Simulation summary

Crystal & Symmetry & System & Method & Calculated Eg^dir [eV] & lab value \\
\hline
cubic spinel cadmium indium oxide & - & under biaxial strain of +1.5% in the (001) plane & HSE06@PBE & 2.466 & - \\
rutile-type silicon(IV) oxide & - & strained +3.6% in shear between [001] and [100] & HSE06@PBE & 7.129 & unstrained SiO2 (P42/mnm): optical gap 8.75 eV (single crystal, 290 K, optical absorption threshold) \\
Mg4SeTe3 & P-6m2 & cell parameters taken from Mn4SeTe3 & AM05 & 0.681 & - \\
calcium dicarbide-II & - & - & r2SCAN+D4 & 3.002 & - \\
willemite-II trisilicon tetranitride & I-43d & strained +1.12% in shear between [001] and [110] & LDA & 3.990 & unstrained Si3N4 (c (cubic), Fd-3m): band gap 4.8 eV \\
BaSrF4 & P4/mmm & - & r2SCAN & 7.227 & - \\
S3Se2Zn5 & Cm & - & B3LYP & 3.025 & - \\
stannous selenide (SnSe) & Cmcm & under uniaxial strain of -1.5% in the [100] direction & rVV10 & 0.446 & unstrained SnSe (orthorhombic (GeS-type, Pnma)): smallest direct gap 1.07 eV (single crystal, 20 K, photoreflectance) \\
O6Pb2PdZn & R3 & cell parameters taken from CuZnPb2O6 & PBE & 0.401 & - \\
Ge2O6SnZr & P4/mmm & - & HSE06@PBE & 3.115 & - \\
HfO8Ti2Zr & Cmm2 & under uniaxial strain of +1% in the [100] direction & HSE06 & 4.017 & - \\
27R-carborundum & - & +4.5% [0001] uniaxial strain, lateral dimensions fixed & HSE06 & 4.126 & unstrained SiC (cubic, F-43m): smallest direct gap 6.0 eV (300 K) \\
AlAsGaSb & R3m & - & revPBE & 0.219 & - \\
aluminium antimonide (AlSb) & - & under uniaxial strain of -0.5% in the [111] direction & HSE06 & 2.332 & unstrained AlSb (zincblende, F-43m): smallest direct gap 2.3 eV (295 K, critical point E0, electroreflectance) \\
rutile HfO2 & P42/mnm & - & PBEsol0 & 6.278 & HfO2 (monoclinic, P21/c): smallest direct gap 5.61 eV (powder, 300 K, diffuse reflectance) \\
Ba2ZrTiO6 & P4mm & - & PBEsol & 2.373 & - \\
ditantalum pentoxide (Ta2O5) & Pmmn & at a pressure of 10 GPa & HSE06@PBE & 4.607 & Ta2O5 (Amm2) at ambient pressure: band gap 4.0 eV (powder, diffuse reflectance) \\
elemental phosphorus (P) & - & free-standing 2D crystal, uniaxially strained by -0.8% along a shortest lattice vector & r2SCAN & 0.882 & - \\
Cs2F6InRb & Fm-3m & - & HSE06@PBE & 7.611 & - \\
GeO8Si3 & Pmmm & under uniaxial strain of +1% in the [100] direction & r2SCAN & 4.761 & - \\
arsenous iodide (AsI3) & R-3 & +2% [1-100] uniaxial strain, lateral dimensions fixed & PBE0@PBE & 3.538 & - \\
scheelite-type HfSiO4 & I41/a & - & PBE & 5.113 & - \\
Mo3Te8W & P-6m2 & - & rev-vdW-DF2 & 0.954 & - \\
AlGa2In3N6 & P31m & - & HSE06@PBE & 1.468 & - \\
Ba2O6SnTi & Fm-3m & - & HSEsol & 4.675 & - \\
zinc-blende ZnS & F-43m & under biaxial strain of +1% in the (111) plane & GW (G0W0 from PBE) & 3.135 & unstrained ZnS (cubic, F-43m): band gap 3.68 eV (298 K) \\
tin(IV) oxide (SnO2) & P3_221 & - & GW (G0W0 from PBE) & 2.787 & SnO2 (P42/mnm): band gap 3.5 eV (n-type electrode) \\
GeSSeSn & - & free-standing 2D crystal, uniaxially strained by -1% along a shortest lattice vector & PBEsol & 1.046 & - \\
HfO8Zr3 & Pmm2 & +3% [001] uniaxial strain, lateral dimensions fixed & PBEsol & 4.237 & - \\
GaSbSe2Te & - & sheet, +3% biaxial strain in its plane & rSCAN & 0.960 & - \\
S5Se3W4 & P3m1 & under biaxial strain of -1% in the (0001) plane & PBE0 & 2.881 & - \\
LaO4PbSc & I4mm & - & BLYP & 2.203 & - \\